Calculated properties

orthorhombic CaV$_{2}$O(PO$_{4}$)$_{2}$ in Pnma, No. 62 / r2SCAN+U and HSE06 / position of the strongest infrared absorption band 1052 cm^-1 / intensity of the strongest IR band 1099 km/mol / summed IR intensity ΣI_IR 12108 km/mol / maximum polar LO phonon wavenumber 1261 cm^-1
ScTaIr2Sb2 in Pmn2_1 / r2SCAN meta-GGA / square of the largest thickness-shear coupling factor k 0.7 % / highest e$_{31}$,f under substrate clamping 0.37 C/m2 / largest energy harvesting figure of merit e$_{31}$,f²/ε 0.71 GPa
rhombohedral Zr$_{3}$O in R32, No. 155 / r2SCAN meta-GGA (remark: without LO-TO splitting) / highest optical phonon frequency at Γ 436 cm^-1
orthorhombic BiMnO$_{3}$ / r2SCAN+U (remark: without LO-TO splitting) / highest optical phonon frequency at Γ 540 cm^-1; vs lab value: BiMnO3 (C2/c): highest zone-centre phonon = 637 cm⁻¹ (at 300 K, by Raman spectroscopy, on a single crystal)